formula & space group & system & functional & calculated band gap E$_g$ [eV] & observed \\
\hline
Au2SbAsS4 & P1 & -3% biaxial strain in the (010) plane & PBEsol+D3(BJ) & 0.93 & - \\
As$_6$Mg$_4$TaV & Cm, monoclinic & - & LDA & 0.28 & - \\
ordered Sn$_{0.25}$Si$_{0.125}$Ge$_{0.625}$ & Cm, monoclinic & biaxial ε$_∥$ = +3%, (001) plane & PBEsol & 0.00 & - \\
Sr2Ca4TeSe5 & C2 & +2.25% shear strain between [100] and [010] & evGW0@r2SCAN & 3.73 & - \\
silicon ditelluride (SiTe$_2$) & I$\bar{4}$2d, tetragonal & - & HSE06 & 1.75 & - \\
B$_2$GaP$_3$ & P3m1, trigonal & 4 GPa & LDA & 0.00 & - \\
BaKO$_6$WY & F$\bar{4}$3m, cubic & - & r2SCAN & 2.93 & - \\
ruthenium monosilicide (RuSi) & Immm, orthorhombic & - & HISS & 0.00 & RuSi (P213): band gap = 0.26 eV (electrical transport) \\
HfO$_4$Sn & P2/c, monoclinic & - & HSE06 & 5.22 & - \\
LiRhSe2 & P-3m1 & - & HSEsol & 1.27 & - \\
AgInSn2 & P4/mmm & +2.25% shear strain between [100] and [001] & PBEsol & 0.00 & - \\
BiO$_{12}$Y$_6$ & R$\bar{3}$, rhombohedral & - & HISS & 0.00 & - \\
Ba$_2$KOP & P4/mmm, tetragonal & - & HSE06 & 1.14 & - \\
AuCu$_4$Sn$_3$ & Pmm2, orthorhombic & - & HSE06 & 0.00 & - \\
Rb2SeCl4I2 & I4/mmm & - & HSE06 & 2.08 & - \\
AlNTi$_2$ MAX phase & - & +2% uniaxial strain parallel to [1$\bar{1}$00] & HISS & 0.00 & unstrained AlNTi2 (MAX phase, P63/mmc): band gap = 0 eV (a metal, no gap) \\